Simulation summary

Zn6SSe5 (P3m1)
functional: GGA-PBE
atomic volume: 23 A^3/atom

TaMo5N6 (C2/m), +2.4% uniaxial strain along [010]
functional: PET-MAD-S 1.6 (machine-learned potential)
atomic volume: 10 A^3/atom

calcium scandium tantalum oxide Ca2ScTaO6 (P4/mmm, No. 123)
functional: GGA-PBE
atomic volume: 13 A^3/atom

bcc columbium
functional: rev-vdW-DF2
atomic volume: 18 A^3/atom
experiment: volume 18.56 Å³/atom (diffraction)

ordered Mg0.375Zn0.625O (P3m1, No. 156)
functional: rigid-ion Morse (force field)
atomic volume: 12 A^3/atom

Ge2Sc2Te5 (Cm, No. 8)
functional: GGA-PBE
atomic volume: 30 A^3/atom

ordered Ga0.5Al1.5S3 (Cm, No. 8)
functional: GGA-PBEsol
atomic volume: 19 A^3/atom

tetragonal chalcocite (dicopper sulfide)
functional: GGA-PBEsol
atomic volume: 14 A^3/atom
experiment: volume 15.02 Å³/atom (diffraction)

chromium iron boride CrFeB4 (P-6m2, No. 187), uniaxial strain ε = +2% along [1-100]
functional: GGA-PBEsol
atomic volume: 8 A^3/atom

ordered Ge0.125Si0.875 (P-43m, No. 215), under biaxial strain of -0.75% in the (001) plane
functional: GGA-PBE
atomic volume: 21 A^3/atom

LaPd2Si2 (I4/mmm)
functional: GGA-PBE
atomic volume: 18 A^3/atom

B2 titanium nickelide, at p = 9 GPa
functional: GGA-PBE
atomic volume: 13 A^3/atom
experiment: TiNi (P21/m) at ambient pressure: volume 13.70 Å³/atom (diffraction)

cubic SrZrO3 (Pm-3m)
functional: LDA
atomic volume: 14 A^3/atom
experiment: SrZrO3 (Pnma): volume 13.79 Å³/atom (diffraction)

Pt-Ni compound PtNi5 (Pmmm, No. 47), uniaxial strain ε = -3% along [001]
functional: GGA-PBE
atomic volume: 12 A^3/atom

Ti2CuAl (Cmmm), at 2 GPa
functional: r²SCAN
atomic volume: 15 A^3/atom

dipotassium trisulfide (Cmc21, No. 36), under biaxial strain of +3% in the (001) plane
functional: GGA-PBEsol
atomic volume: 27 A^3/atom
experiment: unstrained K2S3 (Cmc21): volume 27.08 Å³/atom (diffraction)

rock-salt ZrN (Fm-3m)
functional: LDA
atomic volume: 12 A^3/atom
experiment: volume 11.99 Å³/atom (diffraction)

L12 LuAl3, under biaxial strain of -1% in the (001) plane
functional: GGA-PBEsol
atomic volume: 18 A^3/atom

wurtzite SiGe (P63mc)
functional: LDA
atomic volume: 21 A^3/atom

tantalum vanadium nitride TaVN2 (P-6, No. 174)
functional: GGA-PBEsol
atomic volume: 10 A^3/atom

hexagonal diamond elemental tin
functional: GGA-PBE
atomic volume: 37 A^3/atom
experiment: Sn (I41/amd): volume 27.06 Å³/atom (298 K, diffraction)

FePtNi2 (Pmma)
functional: GGA-PBEsol
atomic volume: 12 A^3/atom

ordered CdSe0.2Te0.8 (R3m, No. 160), under biaxial strain of -1.6% in the (0001) plane
functional: bond-order (force field)
atomic volume: 32 A^3/atom

ordered In0.25Ga0.75N (P3m1, No. 156)
functional: GFN1-xTB (tight binding)
atomic volume: 14 A^3/atom

FeCd13 (C2/m)
functional: PET-OMat-S (machine-learned potential)
atomic volume: 22 A^3/atom

lead zinc tin selenide PbZnSnSe4 (I-4, No. 82), uniaxial strain ε = +1% along [001]
functional: PET-OMAD-S (machine-learned potential)
atomic volume: 30 A^3/atom

ordered Cd0.5Zn0.5Se (P3m1, No. 156)
functional: PET-OMAD-S (machine-learned potential)
atomic volume: 25 A^3/atom

yttrium magnesium germanide YMgGe (Cmcm, No. 63)
functional: GGA-PBE
atomic volume: 23 A^3/atom

Ni-Au-Sn compound Ni2AuSn (P4/mmm, No. 123), under biaxial strain of +3.6% in the (001) plane
functional: LDA
atomic volume: 14 A^3/atom

Sr2TiN2F2 (I4/mmm, No. 139), at p = 10 GPa
functional: GGA-PBE
atomic volume: 14 A^3/atom

hexagonal tungsten monocarbide, under biaxial strain of +0.5% in the (0001) plane
functional: GGA-PBE
atomic volume: 11 A^3/atom
experiment: unstrained WC (P-6m2): volume 10.38 Å³/atom (diffraction)

Mg5ZnP2BiAs (Amm2, No. 38)
functional: GGA-PBEsol
remark: doubtful
atomic volume: 23 A^3/atom